Simulation summary

r2SCAN+rVV10 gives ScOBr (space group Pmmn) a volume of 20.1 Å³/atom. Measurements on it find a volume of 20.36 Å³/atom (293 K, diffraction).

r2SCAN predicts that NaZrReH6 (space group P63mc) has a volume of 8.6 Å³/atom.

r2SCAN+rVV10 gives TlLaSe2 (space group Fd-3m) a volume of 31.5 Å³/atom.

PBEsol predicts that Na2PtH3 (space group P42/mmc) has a volume of 12.4 Å³/atom.

r2SCAN+rVV10 predicts that Ca2RuH6 (space group Fm-3m) has a volume of 10.2 Å³/atom.

PBEsol gives LaAlGeH (space group P3m1) a volume of 17.6 Å³/atom.

r2SCAN+rVV10 gives LaFeBeB (space group Pc) a volume of 15.0 Å³/atom.

r2SCAN+rVV10 gives AlPS4 (space group I-4) a volume of 22.1 Å³/atom. As measured, AlPS4 (P222) has a volume of 23.99 Å³/atom (diffraction).

r2SCAN+rVV10 gives Zn2SeCl2 (space group P-4m2) a volume of 23.1 Å³/atom.

r2SCAN predicts that SrHf3P4 (space group R-3m) has a volume of 20.1 Å³/atom.

r2SCAN predicts that LiTa3C4 (space group Pm-3m) has a volume of 10.8 Å³/atom.

r2SCAN predicts that LaTi2O5F (space group Pnma) has a volume of 12.4 Å³/atom.

r2SCAN predicts that Tc3Fe2RuGe2 (space group P-4m2) has a volume of 13.4 Å³/atom.

r2SCAN predicts that TiMo (space group Pm-3m) has a volume of 15.7 Å³/atom.

optB86b-vdW gives rhombohedral Sb2Te3 (space group R-3m) a volume of 32.6 Å³/atom. Measurements on it find a volume of 31.97 Å³/atom (302 K, diffraction).

r2SCAN gives ordered Ba0.5Sr0.5 (space group Cmmm) a volume of 60.0 Å³/atom.